Within r²SCAN+rVV10 shifted to the HSE06 gap, Rb2KAg3Bi2 (space group R-3m) is found to have an ordinary-ray index of refraction at a wavelength of 589 nm of 4.08 and a c-axis refractive index at 589 nm of 4.68.
yttrium aluminum sulfide (YAlS3) (space group #148) was studied in r2SCAN, where its average Bader volume of Y equals 14.5 Å^3, its average Bader volume of Al equals 4.9 Å^3 and its average Bader volume of S equals 28.7 Å^3.
Within HSE06, Li6I5Br (space group #12) is found to have a calculated energy band gap of 5.14 eV.
Rb3NpSb2Te6 (space group #12) was studied in r²SCAN+rVV10, where its closest Sb–Te contact distance equals 3.10 angstrom, its closest Np–Te contact distance equals 3.17 angstrom and its closest Rb–Te contact distance equals 3.60 angstrom.
Within r²SCAN with spin–orbit coupling, francium potassium sodium antimonide (FrKNaSb) (space group #164) is found to have a magnitude of the valence-band spin splitting of 0.00 meV, a coefficient α of the SOC-induced valence-band spin splitting of 0.00 eV Å, a spin splitting Δ_CB of 0.00 meV and a spin-splitting coefficient α_CB of 0.00 eV Å.
Within r2SCAN, calcium iron rhodium phosphide (CaFeRhP2) (space group #119) (remark: metallic, and in good metals electrons carry most of the heat) is found to have a Pugh ratio (K/G) of 1.43, a P-wave velocity V_P of 5.69 km/s, a transverse speed of sound of 3.42 km/s, an average speed of sound of 3.78 km/s, a Θ_D of 451 K and a minimum phonon thermal conductivity of 1.1 W/m-K.
AlCmO3 (space group #167) was studied in r²SCAN shifted to the HSE06 gap, where its refractive index n (λ → ∞) equals 2.01, its clamped-ion dielectric permittivity ε(∞) equals 4.05, its refractive index n (λ = 589 nm) equals 2.04, its Δn (long-wavelength limit) equals 0.025, its birefringence (λ = 589 nm) equals 0.025 and its Abbe value equals 57.
Pb3MnBr6Cl2 (space group #12) was studied in r²SCAN+U+rVV10, where its energy separation to the next valence band of the same spin equals 0.00 eV.
intermetallic Nd2Rh2In (space group #127) was studied in r2SCAN, where its optical dielectric constant (real part, 633 nm) equals -4.7 and its imaginary part of the dielectric function at 633 nm equals 20.
intermetallic CoPd6Au (space group #123) was studied in r2SCAN, where its zz component of the Co electric-field-gradient tensor in its principal axis system equals -3.21 ×10²¹ V/m², its η of the EFG at Co equals 0.00, its absolute value of the nuclear quadrupole coupling constant of cobalt equals 32.6 MHz and its highest NQR transition frequency for Co equals 6.99 MHz.
intermetallic Au2Pb (space group #227) was studied in r2SCAN, where its 11 component of the elastic stiffness tensor in Voigt notation equals 124 GPa, its 12 component of the elastic stiffness tensor in Voigt notation equals 81.6 GPa and its 44 component of the elastic stiffness tensor in Voigt notation equals 22.9 GPa.
ordered Hf0.5Ti2.5Ru2 (space group #123) was studied in r2SCAN, where its average Bader charge of Hf equals -0.25 e, its average Bader charge of Ti equals 1.27 e and its average Bader charge of Ru equals -1.52 e.
C4H6N4O3S2 (space group #2) was studied in r²SCAN with spin–orbit coupling, where its magnitude of the valence-band spin splitting equals 0.00 meV, its coefficient α of the SOC-induced valence-band spin splitting equals 0.00 eV Å, its spin splitting Δ_CB equals 0.00 meV and its spin-splitting coefficient α_CB equals 0.00 eV Å.
C7H14MnO12 (space group #2) was studied in r²SCAN+U+rVV10, where its average Bader charge of Mn equals 1.63 e, its average Bader charge of H equals 0.57 e, its average Bader charge of C equals 0.80 e and its average Bader charge of O equals -1.26 e.
Within r2SCAN, Pd2Cu5Au2 (space group C2/m) is found to have an average Bader volume of Pd of 15.7 Å^3, an average Bader volume of Cu of 11.2 Å^3 and an average Bader volume of Au of 17.5 Å^3.
Within r²SCAN+U, Ba2La2Cu2Fe2O11 (space group #99) is found to have a net magnetization of 0.29 T and a P(E_F) of 92 %.
barium uranium oxide (Ba2UO4) (space group #55) was studied in r²SCAN+U, where its average Bader charge of Ba equals 1.52 e, its average Bader charge of U equals 2.49 e and its average Bader charge of O equals -1.39 e.
Within r²SCAN+U, Cr2MoSiO6 (space group #1) is found to have a mean atomic spin moment of molybdenum including its induced spin density of 3 μ_B.
SrBi2O4 (space group C2/m) was studied in r²SCAN+rVV10, where its density of states effective mass of holes equals 4.6 m₀, its hole effective density of states (Nv) at 300 K equals 2.5e+20 cm^-3 and its ΔE(VB1–VB2) equals 0.16 eV.
Within r²SCAN+rVV10, rubidium titanium selenide (Rb3TiSe3) (space group #12) is found to have an average Bader charge of Rb of 0.79 e, an average Bader charge of Ti of 1.48 e and an average Bader charge of Se of -1.29 e.
Y4InN2S (space group #187) was studied in r2SCAN, where its optical dielectric constant (real part, 633 nm) equals 4.1 and its imaginary part of the dielectric function at 633 nm equals 7.7.
intermetallic Ca8LaPd6 (space group #148) was studied in r2SCAN, where its unscreened Drude plasma energy equals 2.50 eV, its lowest plasmon frequency equals 9.46 eV, its plasmonic FOM (−Re ε/Im ε) at 633 nm equals 0.58, its solar absorptivity of the opaque material equals 41 %, its visible light transmittance of a 10 nm film equals 46 % and its spectral width of the hyperbolic regime equals 0.00 eV.
The 121Sb Mössbauer spectrum of Zr5AlSb2 (space group I4/mcm) was studied in r2SCAN, where its Sb isomer shift relative to InSb equals 2.20 mm/s, its electric quadrupole interaction parameter eQV_zz for antimony equals -5.24 mm/s, its zz component of the Sb electric-field-gradient tensor in its principal axis system equals 12.0 ×10²¹ V/m² and its η of the EFG at Sb equals 0.93.
calcium niobium fluoride (CaNbF6) (space group #5) was studied in r2SCAN, where its average Bader volume of Ca equals 12.1 Å^3, its average Bader volume of Nb equals 10.5 Å^3 and its average Bader volume of F equals 16.5 Å^3.
C6H6NO6P (space group #4) was studied in r²SCAN+rVV10, where its number of 2p electrons per carbon atom in filled states equals 2.7, its occupied C 2p band center relative to the valence band maximum equals -4.28 eV, its number of 1s electrons per hydrogen atom in filled states equals 0.6, its occupied H 1s band center relative to the valence band maximum equals -6.07 eV, its number of 3p electrons per phosphorus atom in filled states equals 1.1 and its occupied P 3p band center relative to the valence band maximum equals -6.80 eV.
strontium lanthanum selenide (SrLa4Se5) (space group #12) was studied in r²SCAN+rVV10, where its number of 5d electrons per lanthanum atom in filled states equals 2.1, its number of 4f electrons per lanthanum atom in filled states equals 0.2, its La 4f-band center vs. E_F (occupied states) equals -2.42 eV, its number of 4p electrons per selenium atom in filled states equals 4.6 and its Se 4p-band center vs. E_F (occupied states) equals -4.37 eV.
lithium gallium rhodium oxide (Li3GaRh2O6) (space group #12) was studied in r2SCAN, where its electron DOS effective mass equals 5.0 m₀, its effective DOS N_c (T = 300 K) equals 2.8e+20 cm^-3, its energy distance from the lowest conduction band to the next equals 0.26 eV, its effective hole mass equals 4.7 m₀, its density of states effective mass of holes equals 16 m₀ and its hole effective density of states (Nv) at 300 K equals 1.5e+21 cm^-3.
Within r2SCAN, intermetallic V5Ru6Ga (space group #65) is found to have a D(E_F) of 0.70 per eV per atom.
Within r2SCAN, potassium zinc tin germanide (K4Zn2SnGe) (space group #38) is found to have a formation energy per atom of -0.23 eV per atom.
Sr6YMn(BO3)6 (space group #2) was studied in r²SCAN+U, where its average Bader volume of Sr equals 16.3 Å^3, its average Bader volume of Y equals 12.3 Å^3, its average Bader volume of Mn equals 7.9 Å^3, its average Bader volume of B equals 1.5 Å^3 and its average Bader volume of O equals 14.8 Å^3.
Within r²SCAN+U+rVV10 shifted to the HSE06 gap, CsNiCl3 (space group P63/mmc) is found to have a refractive index n (λ → ∞) of 1.78, a clamped-ion dielectric permittivity ε(∞) of 3.16, a refractive index n (λ = 589 nm) of 1.81, a Δn (long-wavelength limit) of 0.029, a birefringence (λ = 589 nm) of 0.032 and an Abbe value of 38. As measured, it has a refractive index of 1.711 (at 589 nm, in the basal plane, grain immersion in white light).
Within r²SCAN+U, LaMnGaO5 (space group Pbam) is found to have an electron effective mass along b of 2.6 m₀, a m_e* along c of 4.7 m₀ and an electron effective mass along a of 4.8 m₀.